Computed values

With GGA-PBE, we obtain for Ga₄Zr (P4/mmm) (without spin polarization) a bulk modulus B_0 of 83 GPa.
With r²SCAN, we obtain for Fe₂Mo₃N₆ (Cm) a ρ_calc of 7.06 g/cm³, a formation energy ΔE_cp relative to the most competing phases of 174 meV atom⁻¹ and an E_coh per atom of 5.24 eV/atom.
With HSEsol, we obtain for AlNaS₂ (R-3m) a heat of formation of -1.35 eV/atom.
With GGA-PBE, we obtain for Mg2TiB6 (P6/mmm) a calculated band-gap energy of 0.00 eV.
With an independent-particle absorption spectrum (r2SCAN+rVV10, shifted to HSE06's gap), we obtain for AuLiS (Cmme) (gap: HSE06, wavelength: 589, thickness: 500) a calculated energy of the absorption threshold above the fundamental gap of 0.80 eV, a variation of the optical absorption onset with polarisation of 0.38 eV, an α at λ = 589 nm of 0.00 per μm, a maximum theoretical power conversion efficiency (PCE) of a solar absorber layer 500 nm thick of 4.7 %, a refractive index n (λ = 589 nm) of 2.68 and an optical anisotropy Δn (589 nm) of 0.431.
With r²SCAN, we obtain for Na₂O₈TeTi₂ (C2/m) a heat of formation of -2.38 eV/atom.
Calculations on CuInSe₄Sn (I-4) with r2SCAN+rVV10 yield a heat of formation of -0.48 eV/atom.
With HSE06, we obtain for KAgAu2Se2 (C2/c) a magnetic moment per atom of 0.00 Bohr magnetons per atom.
Calculations on Li2Y3CuGe3 (Amm2) with r²SCAN yield a shear modulus of 55.8 GPa and an E of 133 GPa.
With HSE06, we obtain for ordered BiI₀.₅Br₀.₅ (C2/m) a calculated band-gap energy of 0.91 eV. Experiment gives BiI0.5Br0.5 (alloy, C2/m) a band gap of 0.1 eV (77 K, laser ARPES on cleaved).
With GGA-PBE, we obtain for CsSnCl3 (P213) a ρ_calc of 2.77 g/cm³, a formation energy ΔE_cp relative to the most competing phases of 18 meV atom⁻¹ and an E_coh per atom of 3.12 eV/atom. As measured, CsSnCl3 (monoclinic, P21/c) has a density of 3.45 g/cm³ (single crystal, directly measured density).
With r2SCAN+rVV10, we obtain for AcBr₆Cs₃ (R-3c) a ρ_calc of 4.00 g/cm³, a formation energy ΔE_cp relative to the most competing phases of 58 meV atom⁻¹ and an E_coh per atom of 3.66 eV/atom.
Calculations on AsNi₉ (P4/m) with GGA-PBE yield a calculated band-gap energy of 0.00 eV.
With DD-r2SCANH with spin-orbit coupling, we obtain for sodium lanthanum sulfide (R3m) a calculated band-gap energy of 4.04 eV.
With r²SCAN, we obtain for CsFSe₂V₂ (P4/mmm) a volume per atom of 23.1 Å³ per atom.
With GGA-PBE, we obtain for zinc-blende gallium nitride (F-43m) a ρ_calc of 5.91 g/cm³, a formation energy ΔE_cp relative to the most competing phases of 5 meV atom⁻¹ and an E_coh per atom of 4.39 eV/atom. Experimentally, GaN (F-43m) has a density of 6.095 g/cm³ (zincblende). Experimentally, GaN (P63mc) has a cohesive energy of 4.48 eV per atom (printed per chemical bond, four bonds per atom pair).
Calculations on FeO₆TaTi (P4₂nm) with r2SCAN+U yield a maximum magnetic moment on an individual atom of 4.02 μ_B, a magnetization of 0.00 T and an energy gain of the FM state over the most stable alternative spin configuration of -7 meV per magnetic atom.
With GGA-PBE, we obtain for AgCl₃ (P-6m2) a ρ_calc of 2.57 g/cm³, a formation energy ΔE_cp relative to the most competing phases of 47 meV atom⁻¹ and an E_coh per atom of 1.94 eV/atom.
Calculations on CuLa₂O₆Pt (P2₁/m) with r²SCAN yield a volume per atom of 12.6 Å³ per atom.
With r2SCAN+D4, we obtain for Bi₂OS₂ (P4/nmm) a ρ_calc of 7.60 g/cm³ and a formation energy ΔE_cp relative to the most competing phases of -7 meV atom⁻¹.
With r²SCAN, we obtain for thallium tin triiodide (Imma) a ρ_calc of 5.28 g/cm³, a formation energy ΔE_cp relative to the most competing phases of 38 meV atom⁻¹ and an E_coh per atom of 2.41 eV/atom.
With LDA against the same structure, we obtain for beta-AsRh₂ (compare: structure) a ΔE (LDA) relative to the lower-lying structure reported for this attempt of 68 meV atom⁻¹.
With a learned potential, which relaxed it where DFT didn't, we obtain for Fe₂LaOTi₂ (P4/mmm) a V (MLIP-relaxed) of 15.26 Å³ per atom, a formation energy after relaxation with a machine-learned potential only of -0.864 eV/atom and an energy relative to competing phases after MLIP-only relaxation of 384 meV atom⁻¹.
With LDA, we obtain for TiSiO4 (F-43m) a ρ_calc of 1.93 g/cm³.
Calculations on Ag₂NaO₄Ta (C2/c) with GGA-PBE yield a heat of formation of -1.67 eV/atom.
With r2SCAN+rVV10, we obtain for Ca₂I₂O (R-3m) a heat of formation of -2.13 eV/atom.
With r²SCAN, we obtain for GeMnRh (Pnma) a transport spin polarization for the optimal current direction of 0.0 %, a maximum altermagnetic spin splitting of 0.00 eV, an average AM spin splitting of 0.000 eV and an energy gain of the most stable altermagnetic configuration over the lowest non-altermagnetic one of -65.3 meV per magnetic atom.
With r²SCAN, we obtain for MgNi2Ga (Fm-3m) a ρ_calc of 7.01 g/cm³, a formation energy ΔE_cp relative to the most competing phases of 41 meV atom⁻¹, an E_coh per atom of 3.77 eV/atom and a Fermi-level density of states of 0.56 per eV per atom.
Calculations on CoFeF6 (P2/c) with r2SCAN+U yield a heat of formation of -2.38 eV/atom.
With r²SCAN, we obtain for HMn₂NaS₂ (I4mm) a heat of formation of -0.83 eV/atom.
Calculations on Be₂LaPt₃ (P6/mmm) with r²SCAN yield a volume per atom of 15.7 Å³ per atom.
Calculations on ScHfRhPt (F-43m) with GGA-PBE yield a heat of formation of -0.99 eV/atom.